First-principles data

Cs3BrI2 (P4/mmm, No. 123)
functional: DFT-PBEsol
ΔHf: -1.78 eV per atom

CsRbPtI6 (F-43m, No. 216), -0.8% biaxial strain in the (111) plane
functional: DFT-PBEsol
E_strained − E_unstrained: 0.439 meV per atom
mean biaxial stress (tension positive): -0.217 GPa

Hg3S2Se (C2), +2% biaxial strain in the (001) plane
functional: PBE+D3(BJ)
E_strained − E_unstrained: 1.884 meV per atom
mean biaxial stress (tension positive): 0.617 GPa

AgCu2Al3 (Fmm2, No. 42)
functional: DFT-r2SCAN
ρ_calc: 5.932 g/cc
average nearest-neighbour interatomic distance: 2.503 Å
unit cell dimension a: 4.727 Å
unit-cell edge length b: 8.898 Å
unit-cell parameter c: 8.411 Å
Ag-site bond length averaged over the 13 nearest neighbours: 2.884 Å

Ga3NO3 (P6_3/m, No. 176)
functional: HSE06@PBE
calculated direct gap Eg,dir: 1.444 eV

MgLaScO4 (I4mm, No. 107)
functional: CHGNet 0.3.0 (machine-learned potential)
remark: without LO-TO splitting
ω_max(Γ): 768 1/cm

SiO2 (silicon(IV) oxide) (Pna2_1, No. 33), +1.5% biaxial strain in the (001) plane
functional: HSE06@PBE
calculated direct gap Eg,dir: 7.395 eV
measured: unstrained SiO2 (P42/mnm): optical gap 8.75 eV (single crystal, 290 K, optical absorption threshold)

cubic tungstia, -1.5% biaxial strain in the (001) plane
functional: HSE06@PBE
calculated direct gap Eg,dir: 3.243 eV
measured: unstrained WO3 (P21/c): smallest direct gap 3.5 eV (direct optical gap, photoelectrochemical)

Ta2IrCo5 (Amm2, No. 38), -3.6% biaxial strain in the (010) plane, other dimensions held
functional: DFT-PBE
D(E) averaged from about 0.2 eV below to about 0.2 eV above EF: 0.803 states/eV per atom

NbW3S7Se (P3m1, No. 156)
functional: PBE+D3(BJ)
unit cell dimension a: 3.203 Å
unit-cell parameter c: 24.23 Å
ρ_calc: 7.310 g/cc
average nearest-neighbour interatomic distance: 2.432 Å
distance from sulfur to the closest atom in its first coordination shell: 2.408 Å
distance from sulfur to the furthest atom in its first coordination sphere: 2.445 Å

WNb3Se7Te (P3m1, No. 156), +0.75% biaxial strain in the (0001) plane
functional: r2SCAN+D3(BJ)
unit cell dimension a: 3.467 Å
unit-cell parameter c: 26.06 Å
ρ_calc: 6.997 g/cc
average nearest-neighbour interatomic distance: 2.602 Å
distance from niobium to the closest atom in its first coordination shell: 2.570 Å
distance from niobium to the furthest atom in its first coordination sphere: 2.787 Å

L21 Ni2ZnGe, at 3 GPa
functional: DFT-PBEsol
unit cell dimension a: 5.697 Å
ρ_calc: 9.175 g/cc
average nearest-neighbour interatomic distance: 2.467 Å
distance from germanium to the closest atom in its first coordination shell: 2.467 Å
distance from germanium to the furthest atom in its first coordination sphere: 2.467 Å
volumetric strain: -1.605 %

Hf2ZrO6 (P-3m1, No. 164), at 15 GPa
functional: HSE06@PBE
calculated energy gap: 5.68 eV

Ba2SnTiO6 (P4/mmm, No. 123), +1.5% shear strain between [100] and [001]
functional: PET-OMat-S (machine-learned potential)
E_strained − E_unstrained: 0.995 meV per atom
τ_shear: 1.516 GPa

ordered Hf0.5Zr0.5O2 (Cmmm, No. 65)
functional: PBE0@PBE
calculated energy gap: 6.47 eV

InAlSb2 (P-4m2)
functional: DFT-HSE06
calculated energy gap: 0.95 eV

Fe2Pt3Ni3 (Cmmm, No. 65), +3% uniaxial strain along [010], other dimensions held
functional: DFT-PBE
D(E) averaged from about 0.2 eV below to about 0.2 eV above EF: 0.843 states/eV per atom
degree of spin polarisation around EF: -57.01 %
maximum site-projected spin moment: 3.150 μ_B
E_strained − E_unstrained: 10.38 meV per atom
uniaxial tensile stress (negative in compression): 8.387 GPa

Pb3LaTa3O12 (R3m), +2% uniaxial strain along [0001], other dimensions held
functional: PET-OMAD-S+D3(BJ) (machine-learned potential)
E_strained − E_unstrained: 3.064 meV per atom
uniaxial tensile stress (negative in compression): 3.353 GPa

AuCuMn2Sb2 (Cm, No. 8), +1% uniaxial strain along [001], other dimensions held
functional: DFT-PBE
magnetic moment per atom: 0.00 μB per atom

matlockite-type lanthanum oxide chloride
functional: DFT-PBEsol
remark: without LO-TO splitting
ω_max(Γ): 460 1/cm

Lu2Te3 (lutetium sesquitelluride) (R-3c, No. 167)
functional: TPSS
remark: doubtful: the result may have an error that comes from the set-up or the analysis
V/N: 30.8 Å³/atom

AgInCuSn (Pm, No. 6), -2.4% biaxial strain in the (001) plane
functional: DFT (LDA)
D(E) averaged from about 0.2 eV below to about 0.2 eV above EF: 0.336 states/eV per atom
E_strained − E_unstrained: 5.560 meV per atom
mean biaxial stress (tension positive): -1.906 GPa

ordered NaTa0.5Nb0.5O3 (Fm-3m, No. 225), -1% uniaxial strain along [110]
functional: MACE-MPA-0 (machine-learned potential)
E_strained − E_unstrained: 0.868 meV per atom
uniaxial tensile stress (negative in compression): -2.168 GPa

ZrPtSe4 (P-3m1), +1.6% biaxial strain in the (0001) plane
functional: PBE+D3(BJ)
D(E) averaged from about 0.2 eV below to about 0.2 eV above EF: 0.177 states/eV per atom
E_strained − E_unstrained: 5.345 meV per atom
mean biaxial stress (tension positive): 2.401 GPa

WReSe4, freestanding sheet
functional: optB88-vdW
remark: without LO-TO splitting
ω_max(Γ): 273 1/cm

TiAuCu2 (P4/mmm, No. 123)
functional: DFT (LDA)
magnetic moment per atom: 0.05 μB per atom

antifluorite dilithium sulfide, +3.6% biaxial strain in the (110) plane
functional: revPBE+D3(BJ)
calculated energy gap: 3.62 eV

InGaSb2 (P3m1), +2% biaxial strain in the (0001) plane, other dimensions held
functional: DFT-PBEsol
remark: without LO-TO splitting
ω_max(Γ): 199 1/cm

AgIn3 (I4/mmm, No. 139), -2% biaxial strain in the (001) plane
functional: DFT-PBEsol
V/N: 22.0 Å³/atom

WS2 (tungsten(IV) sulfide) (Fd-3m, No. 227)
functional: TPSS
D(E) averaged from about 0.4 eV below to about 0.4 eV above EF: 0.464 states/eV per atom

BiOI (bismuth(III) oxyiodide), freestanding sheet, +2% uniaxial strain along a shortest lattice vector
functional: PET-OMat-S+D3(BJ) (machine-learned potential)
E_strained − E_unstrained: 2.326 meV per atom
uniaxial stress (tension positive): 1.393 N/m

ordered Mg0.5Zn0.5O (P4/mmm, No. 123), +3% biaxial strain in the (001) plane, other dimensions held
functional: PET-OMat-S+D3(BJ) (machine-learned potential)
remark: without LO-TO splitting
ω_max(Γ): 499 1/cm